Within DFT-LDA, a 2D slab of MgCl2 (biaxially strained in plane by +1%) is found to have a directional harmonic mean hole mass ⟨1/mh*⟩⁻¹ of 0.891 mₑ, an E_strained − E_unstrained of 0.807 meV atom⁻¹ and a mean in-plane 2D stress (positive = tensile) of 0.512 N/m. U3O8 in Cmmm (Cmmm symmetry prior to relaxation) was studied in HSE06 hybrid DFT (remark: doubtful), where its computed band gap equals 1.53 eV. In experiments on U3O8 (Amm2), the band gap is 1.89 eV (film, UV-vis spectroscopy). Within SCAN, Ni2P in I4/mcm (remark: doubtful: it includes the strain energy of another functional's geometry) is found to have a formation energy from the elements of -0.27 eV atom⁻¹. As measured, Ni2P (P-62m) has a formation enthalpy of -44 kcal/mol (298 K). Within r2SCAN+D3(BJ), C7H4I2Se in P21/m (remark: doubtful) is found to have a directional harmonic mean hole mass ⟨1/mh*⟩⁻¹ of 1.456 mₑ.